BaCaNb2O6 (P4/mmm, no. 123), sheared by +3.6% between the [001] and [110] axes by PBEsol → calculated E_g 0.00 eV
GaBP2 (R3m, no. 160), (0001) plane strained biaxially by +1.6% by PBE → out-of-plane strain ε_⊥ for the (0001) orientation -0.515 %
Nb2WTiO8 (Pm, no. 6) by r2SCAN → a-axis lattice constant 4.848 Å, unit-cell parameter b 2.884 Å, length of lattice vector c 9.711 Å, mass density 6.672 g/cm³, average nearest-neighbor distance 1.979 Å, β (conventional cell) 90.89 degrees
SrVSb2 (I4/mmm, no. 139) by PBE (remark: not the ground state; doubtful: it includes the strain energy of another functional's geometry) → E_form -0.42 eV/atom
β-CuCl, +1% strain applied along the [1-100] axis by PBE → mean atomic volume 20.2 A^3/atom [measured: unstrained CuCl (P63mc): volume 21.25 Å³/atom (diffraction)]
Nb2ZrTiO8 (Pmm2, no. 25) by PBEsol → a-axis lattice constant 3.505 Å, unit-cell parameter b 3.506 Å, length of lattice vector c 10.13 Å, mass density 6.041 g/cm³, average nearest-neighbor distance 2.003 Å
CdCuCo4O8 (F-43m, no. 216) by CHGNet 0.3.0 (machine-learned potential) (remark: without LO-TO splitting) → highest-frequency Γ mode without LO–TO splitting 589 cm⁻¹
Be2LuN2Cl (P-6m2, no. 187) by PBE → one-third of the trace of the high-frequency dielectric tensor 6.162, polarization-averaged long-wavelength refractive index 2.482
Ni8GeSi7 (R3, no. 146) by SevenNet-l3i5 (machine-learned potential) → bulk modulus B_0 173 GPa
Cu2AlGaO4 (P-3m1, no. 164) by HSE06 → calculated E_g 2.88 eV [measured: CuAl0.5Ga0.5O2 (alloy, R-3m): band gap 2.84 eV (optical absorption)]
Sc3BSn (Pm-3m, no. 221), -2% strain applied along the [111] axis by PET-OMat-S (machine-learned potential) → mean atomic volume 20.0 A^3/atom [measured: unstrained Sc3BSn (Pm-3m): volume 19.10 Å³/atom (diffraction)]
Al2NP (P-4m2) by revPBE → bulk modulus B_0 110 GPa
In2AlP2Sb (Imm2, no. 44), (001) plane strained biaxially by -2% by MACE-MPA-0 (machine-learned potential) → strain energy per atom 5.246 meV/atom, average in-plane normal stress (+ tensile, − compressive) -1.572 GPa
SrCrGe3O9 (Cc, no. 9) by PBE+U → mean atomic volume 14.3 A^3/atom
GeSiO4 (I-4, no. 82) by GLLB-SC → calculated minimum vertical band gap 8.381 eV
Mg3Hf2O7 (Cmc21, no. 36), (001) plane strained biaxially by +1.5% by PBEsol → effective mass of electrons 0.40 mₑ
Hf3Nb3Al2C4 (P-3m1, no. 164), -1.5% strain applied along the [0001] axis by PBE → mean ε_trans 0.348 %
Hg4ICl7 (Pm, no. 6) by LDA (remark: doubtful) → hole effective mass m_h* harmonically averaged over directions 0.627 mₑ
Al2CS (R3m, no. 160), +2% [11-20] uniaxial strain, lateral dimensions fixed by LDA → calculated E_g 0.74 eV
In2AlAs2Sb (Imm2, no. 44), -2% strain applied along the [001] axis by CHGNet 0.3.0 (machine-learned potential) → mean atomic volume 29.5 A^3/atom
La2FeAlO6 (Fm-3m, no. 225) by PBE → mean density of states in a window of roughly ±0.2 eV centred on E_F 0.253 states/eV per atom, electron spin polarization in an energy window around E_F -1.59 %, largest single-site spin moment (m_max) 3.918 μ_B
Sn3Si2C3 (P3m1, no. 156) by PET-OMat-S (machine-learned potential) (remark: doubtful: it includes the strain energy of another functional's geometry) → E_form 0.37 eV/atom
Bi2TiAlO6 (P4/mmm, no. 123) by r2SCAN → total density of states (TDOS) at E_F 0.313 states/eV per atom
BaSb2 (P21/m, no. 11) by PBEsol → a-axis lattice constant 5.179 Å, unit-cell parameter b 4.385 Å, length of lattice vector c 9.121 Å, mass density 6.237 g/cm³, average nearest-neighbor distance 3.106 Å, β (conventional cell) 101.8 degrees